Experiment gives WS2 (bilayer, P63/mmc) an optical gap of 1.73 eV (few layers, 2 layers, 300 K, photoluminescence). At the BLYP level, a sheet of 2H-WS2 (space group P63/mmc) (2 layers) shows a calculated bandgap energy of 1.46 eV.

At the PBE level, the (100) surface of tetragonal WSi2 (space group I4/mmm) (4.8 Å film) shows a near-Fermi-level density of states (DOS, window half-width ≈ 0.2 eV) of 0.861 states/eV per atom.

At the PET-OMat-S (machine-learned potential) level, vacancy-ordered double perovskite cesium hexabromostannate(IV) (space group Fm3̄m) shows a formation energy per atom of -1.41 eV/atom.

At the PBE level, tetragonal TaRu₂Al (space group P4/mmm) shows a bulk modulus B_0 of 230 GPa.

At the PBEsol level, diamond-cubic germanium(001) surface (space group Fd3̄m) (17.3 Å slab, dangling bonds saturated with H) shows an ionization energy of 4.45 eV.

At the HSE06@PBE level, an atomically thin sheet of monoclinic WMoSeTe₃ (space group P2₁/m) (2 layers thick) shows a calculated bandgap energy of 1.43 eV.

According to PBEsol, Pb_Cr in monoclinic LiCrS₂ (space group C2/m) (substitution level 1/8) has an a-axis length of 5.988 angstrom, a cell length b of 3.513 angstrom, a lattice parameter c of 5.976 angstrom, an average of the 6 shortest interatomic distances from the doping site of 2.632 angstrom and a change in average atomic volume of 5.354 %.

According to PBEsol, Gaᵢ⁰ in trigonal Pt₂Ga₃ (space group P3̄m1) (30-atom supercell) has a near-Fermi-level density of states (DOS, window half-width ≈ 0.4 eV) of 0.239 states/eV per atom.

According to PBE, orthorhombic Al₂Ga₂SbAs₃ (space group Cmm2) has a hole effective mass m_h* harmonically averaged over directions of 0.107 mₑ and an E_mix (ref. Al₄SbAs₃ and Ga₄SbAs₃, both P4̄3m) of 2.824 meV/atom.

At the revPBE level, the (001) facet of monoclinic Si (elemental silicon) (space group C2/m) (20.4 Å slab, dangling bonds saturated with H) shows an ionization energy of 4.61 eV.

At the PBEsol level, Mn_Zn in tetragonal ordered ZnS₀.₅Se₀.₅ (space group P4̄m2) (with 12.5% manganese) shows a M_tot per cell of 5 Bohr magnetons and a maximum local spin moment of 4.058 Bohr magnetons.

At the MACE-MPA-0 (machine-learned potential) level, the (11-20) surface of PtCuSn2 (space group P-3m1) (6.2 Å film) shows a surface energy σ of 0.79 J/m².